Computed values

Ag2LaBaSb2 (P-3m1, #164), with the lattice vectors of BaLaPd2Sb2 | rSCAN | calculated band gap: 0.0 eV
ZnPtSr2N (P4/mmm, #123), with the lattice vectors of Sr2NiZnN | vdW-DF3-opt2 | calculated band gap: 0.0 eV
cristobalite-type boron arsenate (I-4, #82), (110)-plane biaxial strain: +2.4%, cell clamped out of plane | LDA | calculated band gap: 4.3 eV
Al2BP3 (I-4m2, #119), +6.75% shear, axes [001] and [110] | r2SCANh | calculated band gap: 1.4 eV
zinc-blende GaN (F-43m), +1.5% shear strain between [110] and [001] | HSE06 | calculated band gap: 3.0 eV [experiment: unstrained GaN (zincblende, F-43m): band gap = 3.28 eV (0 K)]
Al5P2As3 (Cm) | r2SCAN+D3(BJ)+SOC | calculated band gap: 1.7 eV
Y2Ba2O5 (C2/m, #12), -4.5% uniaxial deformation along [100], cell otherwise fixed | PBEsol | calculated band gap: 2.7 eV
Hf2PbCaO6 (Imm2, #44), (100)-plane biaxial strain: +3%, cell clamped out of plane | MVS | calculated band gap: 3.8 eV
tantalum disilicide (Fddd, #70) | HSE06 | calculated band gap: 0.0 eV [experiment: TaSi2 (P6222): band gap = 0 eV (a metal, no gap)]
LaRuNAs (P4/nmm) | LDA | calculated band gap: 0.0 eV
CuGaC4N4 (P-43m), +0.75% uniaxial strain along [111] | PBEsol | calculated band gap: 3.2 eV
CsBrF2 (Pnnm, #58) | DD-r2SCANH | calculated band gap: 8.0 eV
orthorhombic SiS2 (Ibam) | HSE06+D3(BJ) | calculated band gap: 3.9 eV
half-Heusler HfRhAs (F-43m) | r2SCAN (remark: doubtful: two programs disagree under PBEsol) | calculated band gap: 0.7 eV
beryllium sulfate (I-4, #82) | GW (G0W0@PBEsol) | calculated band gap: 10.3 eV
BaYAgTe3 (Cmcm) | HSE12s+SOC | calculated band gap: 1.1 eV
In2Ba (Imma, #74), (001)-plane biaxial strain: +1.5%, cell clamped out of plane | LDA | calculated band gap: 0.0 eV
In2Pd (I4/mcm, #140), (100) biaxial strain, ε = +1.6% | HSE06 | calculated band gap: 0.0 eV
Sr3S2Se (P-3m1, #164), with the lattice vectors of Ba3S2Se | HSE06 | calculated band gap: 3.4 eV
ordered In0.5Ga0.5P0.5As0.5 (Pmn21, #31) | MS1 | calculated band gap: 0.8 eV
Sn2Zn4AuCuCa2 (Amm2, #38) | HSE06 | calculated band gap: 0.0 eV
ordered W0.5Mo0.5Pt2 (P4/mmm, #123) | PBEsol | calculated band gap: 0.0 eV
LaAuInGe2 (I-4m2) | HSE06 | calculated band gap: 0.0 eV
ZnNaSO4F (C2/c, #15) | GW (G0W0@r2SCAN) | calculated band gap: 7.9 eV
RuAsO4 (I41md, #109) | HISS | calculated band gap: 0.0 eV
Tl2YLaTe2S2 (P2/m, #10) | PBEsol | calculated band gap: 0.5 eV
ZnCsSb (P-6m2, #187) | SCAN0 | calculated band gap: 1.8 eV
ordered SnS0.75Se0.25 (P4/mmm, #123), with the lattice vectors of Pb4S3Se | HSE06 | calculated band gap: 0.0 eV [experiment: SnS0.75Se0.25 (alloy, orthorhombic, Pnma): smallest direct gap = 1.2 eV (film, UV-Vis transmission)]
β′-molybdenum trioxide | HISS (remark: doubtful) | calculated band gap: 3.3 eV [experiment: MoO3 (Pnma): band gap = 2.9 eV (crystalline)]
Al2PtNi (P4/mmm, #123), -1.6% uniaxial deformation along [001] | GAM | calculated band gap: 0.0 eV
Sr4ZnIn (P4/mmm), -2.4% uniaxial strain along [001] | HSE06 | calculated band gap: 0.0 eV
AuLaOS (Cmme, #67) | HSE06 | calculated band gap: 1.6 eV